LaSbTe3 in P4/nmm by r2SCAN+rVV10 → mean atomic volume 33 A^3/atom
orthorhombic Y$_2$RhSb in Pnma, No. 62 by DFT-r2SCAN → B$_0$ 71 GPa
marcasite FeTe$_2$ in Pnnm, No. 58 by r2SCAN+rVV10 → calculated E$_{gap}$ 0.4 eV; vs experiment: band gap = 0.35 eV (electrical transport)
orthorhombic SrLaIn$_4$ in Imm2, No. 44 by DFT-r2SCAN → net magnetic moment μ 0.0 μB per atom
cubic LuUOs$_4$ in F$\bar{4}$3m, No. 216 by DFT-r2SCAN → enthalpy of formation -0.2 eV atom⁻¹
hexagonal MoRe$_3$C$_2$(20$\bar{2}$1) surface in P$\bar{6}$m2, No. 187 by DFT-r2SCAN → E$_{surf}$ 3.6 J m⁻²
hexagonal AlPO$_4$ in P$\bar{6}$m2, No. 187 by a fit to the RPA's screening (on r2SCAN's bands) → screening parameter μ 1.24 Å⁻¹
V3Mn4Ga in R-3m by DFT-r2SCAN → enthalpy of formation -0.3 eV atom⁻¹
beta-Lu$_2$Si$_2$O$_7$ by DFT-HSE06 → calculated E$_{gap}$ 6.5 eV; vs experiment: optical gap = 7.15 eV (10 K, exciton peak in synchrotron VUV luminescence excitation)
cubic Cs$_4$SnTe$_4$(110) surface in P$\bar{4}$3m, No. 215 by r2SCAN+rVV10 → E$_{surf}$ 0.2 J m⁻²
triclinic Ba$_3$MoS$_6$ in P$\bar{1}$, No. 2 by DFT-r2SCAN → mean atomic volume 32 A^3/atom
triclinic Ni$_2$InAlO$_5$ in P$\bar{1}$, No. 2 by r2SCAN+U → mean atomic volume 11 A^3/atom
orthorhombic NbRu in Immm, No. 71 by the learned potential PET-MAD, at its own relaxed structure and not DFT's → MLIP-relaxed volume 15.89 A^3/atom, E$_f$ (MLIP energies, MLIP-relaxed geometries) -0.315 eV atom⁻¹, formation energy with respect to competing phases, with relaxations and energies from the same ML interatomic potential -28 meV/atom; vs experiment: NbRu (P4/mmm): volume = 15.21 Å³/atom (diffraction)
hexagonal V$_2$MoC$_3$ in P6$_3$/mmc, No. 194 by DFT-r2SCAN → mean atomic volume 9 A^3/atom
orthorhombic Ba$_5$CAs$_2$ in Pnma, No. 62 by DFT-r2SCAN → net magnetic moment μ 0.0 μB per atom
triclinic Bi$_2$TaO$_5$ in P$\bar{1}$, No. 2 by r2SCAN+rVV10 → mass per unit volume 9.37 g/cm³, formation energy with respect to competing phases 57 meV/atom, energy of cohesion 5.55 eV atom⁻¹, DOS at the Fermi level 0.03 per eV per atom
Ge2TeO6 in P-31m by derived from AFQMC on cohesion (with the RPA's size correction) → correlation contribution to E$_{coh}$ 2.45 eV atom⁻¹
orthorhombic Sr$_2$MoO$_4$ in Pccn, No. 56 by r2SCAN+U → shear modulus μ 39 GPa, Young modulus 106 GPa
FeScAlVN4 in R3m by DFT-r2SCAN → enthalpy of formation -1.2 eV atom⁻¹
V2O5 in P21/m by r2SCAN+U+rVV10 → B$_0$ 40 GPa; vs experiment: V2O5 (Pmmn): bulk modulus = 50 GPa
cubic MnF$_2$ in Fd$\bar{3}$m, No. 227 by r2SCAN+U → calculated smallest direct band-gap energy E$_g$,dir 4.53 eV; vs experiment: MnF2 (rutile, P42/mnm): band gap = 9.0 eV
tetragonal Eu$_3$Dy$_2$Si$_3$ in I4/mcm, No. 140 by DFT-r2SCAN → mass per unit volume 6.79 g/cm³, formation energy with respect to competing phases 12 meV/atom, DOS at the Fermi level 0.48 per eV per atom
tetragonal LiMn$_2$FeO$_4$ in I$\bar{4}$2m, No. 121 by r2SCAN+U → net magnetization after relaxing the spin orientations 0.32 T, net magnetization per magnetic atom after relaxation of the spin directions 0.89 Bohr magnetons
hexagonal NaSrP in P$\bar{6}$2m, No. 189 by the RPA on a second structure type (on r2SCAN's orbitals) → RPA relative energy of the half-Heusler phase 21 meV/atom, absolute RPA energy difference from the half-Heusler structure 21 meV/atom
rhombohedral Al$_{12}$W$_5$O$_{33}$ in R$\bar{3}$, No. 148 by DFT-r2SCAN → net magnetic moment μ 0.0 μB per atom
monoclinic Nb$_2$Se$_5$ in P2$_1$/m, No. 11 by r2SCAN+rVV10 → mean atomic volume 23 A^3/atom
tetragonal CaCoN in P4$_2$/mmc, No. 131, double counting: following, bands: pbesol, kelvin: 600 by PBEsol+DMFT at 600 K → magnetic-ion PDOS normalized to the total DOS at the poorer DMFT gap edge (0 when the gap is absent or determined by a wide band) 0.00 %
tetragonal Rh$_2$WO$_6$ in P4$_2$/mnm, No. 136 by B3LYP → calculated smallest direct band-gap energy E$_g$,dir 1.70 eV, mass per unit volume 8.13 g/cm³, formation energy with respect to competing phases 2 meV/atom
rhombohedral ordered GeTe$_{0.25}$Se$_{0.75}$ in R3m, No. 160 by r2SCAN+rVV10 → enthalpy of formation -0.1 eV atom⁻¹
zinc-blende CuCl in F-43m by DFT-r2SCAN → mean atomic volume 19 A^3/atom; vs experiment: volume = 19.90 Å³/atom (diffraction)
trigonal Sr$_2$CdO$_3$ in P$\bar{3}$m1, No. 164 by DFT-HSE06 → calculated smallest direct band-gap energy E$_g$,dir 3.94 eV, calculated band gap including spin-orbit coupling 3.68 eV
monoclinic Si$_4$SO$_{10}$ in C2, No. 5 by r2SCAN+rVV10 → net magnetic moment μ 0.0 μB per atom